## PbSnSe₂Te [R3m, No. 160], Br_Te center, 1 out of 7
rVV10 results
a: 4.222 angstrom
cell length c: 29.46 angstrom
mean distance between the dopant and its 3 nearest neighbours: 3.234 angstrom
ΔV_atom/V_atom: 0.048 %

## SnPtSe₄ [C2/m, No. 12], atomically thin sheet, N = 2 layers
PBE+D3(BJ) results
IP: 5.3 eV

## CoAuSi₂(100) [Pmn2₁, No. 31], 5.3 Å thin film
vdW-DF-cx results
remark: doubtful: it includes the strain energy of another functional's geometry
surface formation energy: 1.8 J/m²

## Fe₂CoAl(110) [P4/mmm, No. 123], 7.7 Å thin film
MACE-MPA-0 (machine-learned potential) results
surface formation energy: 2.0 J/m²

## LaYScAlO₆ [R3, No. 146]
vdW-DF-C09 results
volume per atom: 12 Å³/atom

## Zr3Si3N8 [R3], neutral O interstitial, 28-atom cell, from the pure elements
PBEsol results
energy of formation: -1.7 eV

## RhPt [R-3m]
PBEsol results
density of electronic states g(E) within roughly 0.4 eV on either side of the Fermi level: 1.538 states/eV per atom

## CoCu₂Au₃In₆ [P2/m, No. 10]
WC results
density of electronic states g(E) within roughly 0.4 eV on either side of the Fermi level: 0.436 states/eV per atom

## 2H-WS₂
HSE06@PBE results
calculated band gap: 1.5 eV
measured: band gap = 1.35 eV (layer-type)

## TiNbSi₄ [F222, No. 22], Zr_Nb center, 1 out of 6
vdW-DF-C09 results
remark: doubtful: it includes the strain energy of another functional's geometry
substitution energy: 0.1 eV

## Y₄ZnP₄O [P4̄3m, No. 215], N_O center, 1 out of 4
PBEsol results
a: 5.844 angstrom
mean distance between the dopant and its 4 nearest neighbours: 2.200 angstrom
ΔV_atom/V_atom: -0.008 %

## Ni₃IrSi₄ [Pm, No. 6], neutral Si_Ni center (site 1 of 3), calculated in a cell of 32 atoms
PBEsol results
density of electronic states g(E) within roughly 0.4 eV on either side of the Fermi level: 0.306 states/eV per atom

## Li₂VMoO₄(010) [C2/m, No. 12], 5.5 Å thin film
PBEsol results
density of electronic states g(E) within roughly 0.2 eV on either side of the Fermi level: 0.283 states/eV per atom

## MnFePdSi [F-43m]
MACE-MPA-0 (machine-learned potential) results
longitudinal sound velocity vl (polycrystalline): 5.241 km/s
polycrystalline transverse sound velocity: 2.466 km/s
Debye temperature ΘD from the average sound velocity: 354.4 K

## CdZn3S2O2 [Amm2]
SevenNet-l3i5 (machine-learned potential) results
volume per atom: 18 Å³/atom

## Ca₂AsH [P4/mmm, No. 123], neutral V_As center, 32-atom simulation cell, with respect to the elemental phases
PBEsol results
energy of formation: 3.6 eV

## Bi₂Sb₂SeTe₅ [Pm, No. 6], atomically thin sheet, layer number N = 1
PBE+D3(BJ) results
cleaving energy: 0.4 J/m²

## Si₃H [P3̄m1, No. 164]
HSE06@PBE results
calculated band gap: 1.5 eV

## WMoAl₁₀ [P312, No. 149], Zn_Al center (site 1 of 5), Zn doping level: 3.33%
PBEsol results
density of electronic states g(E) within roughly 0.4 eV on either side of the Fermi level: 0.208 states/eV per atom

## NaS₂(110) [I4̄2d, No. 122], 3.4 Å thin film
PBE+D3 results
calculated smallest valence-to-conduction band gap at the same k-point: 2.345 eV

## WRe₂O₉ [P4/mmm, No. 123], N_O center (site 1 of 4), N doping level: 5.56%
r2SCAN results
a: 3.781 angstrom
cell length c: 11.41 angstrom
mean distance between the dopant and its 2 nearest neighbours: 1.868 angstrom
ΔV_atom/V_atom: 0.757 %

## BiTiO3 [R-3c]
r2SCAN results
density of electronic states g(E) within roughly 0.4 eV on either side of the Fermi level: 0.371 states/eV per atom

## Al₆P₄SbAs [Cm, No. 8]
PBEsol results
remark: doubtful
directional harmonic mean hole mass ⟨1/mh*⟩⁻¹: 0.460 m0

## Ir₂Co₃ [C2/m, No. 12]
RPBE results
net magnetization: 1.1 μ_B/atom

## Zn2SSe [P-4m2]
HSE06@PBE results
calculated largest gap near EF: 2.676 eV
calculated ε(lowest unoccupied) − ε(highest occupied): 2.676 eV

## YAu₄Ag [F4̄3m, No. 216], neutral V_Ag center, calculated in a cell of 24 atoms
LDA results
density of electronic states g(E) within roughly 0.4 eV on either side of the Fermi level: 0.444 states/eV per atom

## CoCu₃(111) [Pm3̄m, No. 221], 6.1 Å thin film
revPBE results
net magnetization: 0.3 μ_B/atom

## SnPbSe₂ [P4/mmm, No. 123]
PBE0 results
remark: doubtful: it includes the strain energy of another functional's geometry
mixing enthalpy with respect to Fm3̄m PbSe and Fm3̄m SnSe: 2.289 meV per atom

## Al₂PSb(112̄0) [R3m, No. 160], 4.1 Å thin film
HSE06@PBE results
calculated smallest valence-to-conduction band gap at the same k-point: 2.603 eV

## TiS₂, atomically thin sheet
PBE results
remark: doubtful
vacuum work function: 5.7 eV

## SnGeBi₄Te₈ [C2/m, No. 12], atomically thin sheet, layer number N = 1
r2SCAN+rVV10 results
conduction band minimum below the vacuum level: 4.2 eV

## BAs [P6₃/mmc, No. 194], atomically thin sheet, N = 2 layers
HSE06 results
calculated band gap: 0.6 eV
measured: bulk BAs (zincblende, F-43m): band gap = 1.83 eV (single crystal, UV-Vis transmission)